According to DD-r²SCANH, wolframite-type InVO4 (P2/c, No. 13) has a calculated minimum direct energy gap of 3.314 eV.
At the HSE12+SOC level, GaSeF (R3m) (at 6 GPa) shows a calculated minimum direct energy gap of 4.044 eV.
According to revM11, CdZnPbO4 (Imma, No. 74) has a calculated minimum direct energy gap of 6.461 eV.
At the mBEEF level, CdGa2O4 (P-42m, No. 111) shows a calculated minimum direct energy gap of 2.012 eV. As measured, CdGa2O4 (Fd-3m) has a band gap of 3.5 eV (powder, diffuse reflectance).
According to LDA+SOC, CsBr2 (C2/m) has a calculated minimum direct energy gap of 1.926 eV.
At the DFT-PBEsol level, PbO (I4/m, No. 87) shows a calculated minimum direct energy gap of 1.495 eV. In experiments on PbO (P4/nmm), the smallest direct gap is 2.84 eV (300 K, optical absorption).
According to DFT-PBEsol, rhombohedral Al4C3 has a calculated minimum direct energy gap of 1.949 eV.
At the hybrid DFT (HSE06) level, In5GaP5As (P3m1, No. 156) (under biaxial strain of +1% in the (11-20) plane) shows a calculated minimum direct energy gap of 0.793 eV.
According to B3PW91, CuIn2AsSe2 (I-4m2, No. 119) (in the unit cell of CuIn2AsTe2) has a calculated minimum direct energy gap of 0.229 eV.
At the HSEsol level, KNaLiVS4 (I-4, No. 82) shows a calculated minimum direct energy gap of 2.366 eV.
According to AM05, TlAlPAs (R3m, No. 160) (in the unit cell of InAlPAs) has a calculated minimum direct energy gap of 0.197 eV.
According to DD-r²SCANH, YSeI (Pmmn, No. 59) (in the unit cell of YSI) has a calculated minimum direct energy gap of 3.714 eV.
At the DD-r²SCANH+SOC level, InAl3PSb3 (R3m, No. 160) ([11-20] axis strained uniaxially by -1%) shows a calculated minimum direct energy gap of 0.915 eV.
According to hybrid DFT (HSE06), Rb2K3AgO2Te (Pmm2, No. 25) (under biaxial strain of +3% in the (100) plane) has a calculated minimum direct energy gap of 2.529 eV.
According to hybrid DFT (HSE06), ordered Ge0.5Si0.5S2 (I-4, No. 82) has a calculated minimum direct energy gap of 3.894 eV.
At the vdW-DF2 level, NaSr2RbCl6 (R3, No. 146) shows a calculated minimum direct energy gap of 4.806 eV.
According to hybrid DFT (HSE06), ScInAl2N4 (P2/m, No. 10) (P = 2 GPa) has a calculated minimum direct energy gap of 3.175 eV.
At the GW (G0W0@HSE06) level, ordered Mg0.75Zn0.25O (Cmmm, No. 65) shows a calculated minimum direct energy gap of 6.584 eV.
According to PBEsol0, FrLi3S2 (P-3m1, No. 164) has a calculated minimum direct energy gap of 4.291 eV.
At the vdW-DF3-opt2 level, ordered Mg0.5Cd0.5I (P6_3/mmc, No. 194) shows a calculated minimum direct energy gap of 1.682 eV.
At the GW (G0W0@HSE06) level, GaAl5SbAs5 (P3m1, No. 156) shows a calculated minimum direct energy gap of 1.376 eV.
At the r²SCAN+rVV10+SOC level, Be2CdPbSe4 (I-4, No. 82) shows a calculated minimum direct energy gap of 1.479 eV.
According to r²SCAN0, Au2SnSSe2 (Cmc2_1, No. 36) has a calculated minimum direct energy gap of 2.845 eV.
At the BLYP+D3 level, Rb2Cs2OBr2 (I4/mmm, No. 139) shows a calculated minimum direct energy gap of 0.211 eV.